Calculated properties

Pb$_{3}$Sn in C2/m, monoclinic / GGA-PBE (remark: doubtful: it includes the strain energy of another functional's geometry) / ΔH$_{f}$: 0.0 eV atom⁻¹
TlGaBi2 in P4/mmm / PBE+SOC / calculated VBM–CBM gap: 0.0 eV
FeCoPdNi in Pmmm, -1.5% biaxial strain in the (100) plane / GGA-PBEsol (remark: doubtful) / average Fermi velocity: 3.459 10⁵ m/s
BiS$_{2}$Sb$_{3}$Te$_{4}$ in R3m, rhombohedral, +1.2% isotropic strain within the (001) plane / PBE+D3(BJ) / cell length a: 4.230 Å / c lattice constant: 56.86 Å / density: 6.494 g/cc / nearest-neighbor distance averaged over all atoms: 2.929 Å / shortest S–neighbor distance in the first coordination shell: 2.737 Å / longest S bond length in the first coordination shell: 2.786 Å
Te-I, +3% strain applied along the [1-100] axis / PBE+D3 (remark: without LO-TO splitting) / highest optical phonon frequency at Γ: 132 cm-1 [observed: unstrained Te (trigonal, P3121): highest zone-centre phonon = 140 cm⁻¹ (300 K, Raman scattering)]
O$_{6}$PbSrTi$_{2}$ in Amm2, orthorhombic / GGA-PBEsol / calculated VBM–CBM gap: 2.2 eV [observed: Pb0.5Sr0.5TiO3 (alloy): optical gap = 3.55 eV (film)]
Al$_{3}$B$_{3}$N$_{8}$Sc$_{2}$ in Pm, monoclinic / GGA-PBEsol / hole effective mass (harmonic mean over directions): 1.352 m_0
AsIn$_{2}$Sb in P-4m2, tetragonal / r2SCAN meta-GGA (remark: without LO-TO splitting) / highest optical phonon frequency at Γ: 204 cm-1
Sc2GaAlO6 in R3, -1.5% biaxial strain in the (0001) plane / DFT-LDA (remark: doubtful) / hole effective mass (harmonic mean over directions): 1.698 m_0
S$_{4}$Se$_{3}$Zn$_{7}$ in R3m, rhombohedral, R3m-type order, 29% pairs of dissimilar atoms / PET-MAD-S 1.6 (machine-learned potential) / B$_{0}$: 68 GPa
Al$_{2}$In$_{3}$P$_{5}$ in R3m, rhombohedral, (0001) in-plane biaxial strain of +2.4%, no out-of-plane cell relaxation / GGA-PBE / nearest-neighbor distance averaged over all atoms: 2.488 Å / shortest In–neighbor distance in the first coordination shell: 2.576 Å / longest In bond length in the first coordination shell: 2.610 Å
CaMgGe2Si2 in R3m, -3% uniaxial strain along [1-100] / GGA-PBEsol / average strain perpendicular to the loading direction: 0.888 %
wurtzite InSb, +1.6% strain applied along the [1-100] axis / PET-OMat-S (machine-learned potential) (remark: without LO-TO splitting) / highest optical phonon frequency at Γ: 161 cm-1 [observed: unstrained InSb (zincblende, F-43m): highest zone-centre phonon = 179.6 cm⁻¹ (300 K, polarized micro-Raman)]
Ge$_{2}$InSbTe$_{5}$ in P3m1, trigonal, under uniaxial strain of +1% in the [11-20] direction, other dimensions fixed / rev-vdW-DF2 / density of states N(E) averaged over approximately E$_{F}$ ± 0.2 eV: 0.332 states/eV per atom / strain energy per atom: 0.497 meV atom⁻¹ / uniaxial stress σ (positive in tension): 0.600 GPa
GeO$_{4}$RbV in Pna2$_{1}$, orthorhombic / PBE+U / volume: 18 Å^3/atom
MgO$_{3}$Sn in C2/m, monoclinic / GGA-PBE / volume: 12 Å^3/atom
MgCdCu4Si2Se8 in Pm, +1% biaxial strain in the (001) plane / GGA-PBE / CBM effective mass: 0.11 m_0
SnSi9 in I-4m2, +1% uniaxial strain along [001], other dimensions held / GFN1-xTB (tight binding) / lowest optical phonon frequency at Γ (imaginary shown as negative): 56.34 cm-1
CdMg$_{3}$Se$_{8}$Zn$_{4}$ in Pm, monoclinic / mBJ / hole effective mass (harmonic mean over directions): 0.590 m_0
Na$_{6}$S$_{7}$Sn$_{2}$ in C2/c, monoclinic, -0.75% isotropic strain within the (100) plane / GGA-PBE / strain energy per atom: 0.266 meV atom⁻¹ / average in-plane stress (σ$_{xx}$ + σ$_{yy}$)/2 (tensile > 0): -0.219 GPa
Pb2SnSSe2 in Immm / GGA-PBEsol / volume: 27 Å^3/atom
HfSSe, free-standing 2D crystal / RPBE / IP: 5.8 eV
B2 RhY / GGA-PBE (remark: doubtful) / density of states N(E) averaged over approximately E$_{F}$ ± 0.2 eV: 0.589 states/eV per atom / average Fermi velocity: 4.741 10⁵ m/s
In$_{2}$LiSn in Fm-3m, cubic / rev-vdW-DF2 (remark: doubtful: the cell is unstable against strain in DFT) / elastic modulus C$_{11}$: 24.31 GPa / elastic modulus C$_{12}$: 41.20 GPa / elastic modulus C$_{44}$: 1.89 GPa
SnAs2S4 in Pnma / GGA-PBE / hole effective mass (harmonic mean over directions): 1.796 m_0
NaGaO2 in P3m1 / PBE+D3(BJ) / calculated VBM–CBM gap: 0.3 eV
AuF$_{4}$Sc in R-3m, rhombohedral / SevenNet-0 (machine-learned potential) / elastic modulus C$_{11}$: 92.95 GPa / elastic modulus C$_{12}$: 133.1 GPa / elastic modulus C$_{13}$: 85.37 GPa / elastic modulus C$_{33}$: 137.8 GPa / elastic modulus C$_{44}$: -299.5 GPa
CrN$_{2}$Zr in P4/mmm, tetragonal / DFT-LDA / volume: 10 Å^3/atom
AgAl$_{2}$Mg in P-6m2, hexagonal, pressure: 6 GPa / DFT-LDA / density of states N(E) averaged over approximately E$_{F}$ ± 0.2 eV: 0.437 states/eV per atom / average Fermi velocity: 9.670 10⁵ m/s
B2 MnPd in Pm-3m, cubic, +1.5% isotropic strain within the (110) plane / DFT-LDA / volume: 14 Å^3/atom [observed: unstrained MnPd (Pm-3m): volume = 15.63 Å³/atom (diffraction)]
CLi$_{4}$OSe$_{6}$ in P31m, trigonal, cell parameters taken from Li$_{4}$CS$_{6}$O / PBE+D4 (remark: doubtful) / density of states N(E) averaged over approximately E$_{F}$ ± 0.4 eV: 0.280 states/eV per atom
FeLa$_{2}$MnO$_{6}$ in R-3, rhombohedral, +2% strain applied along the [0001] axis / GGA-PBEsol (remark: not the ground state) / volume: 12 Å^3/atom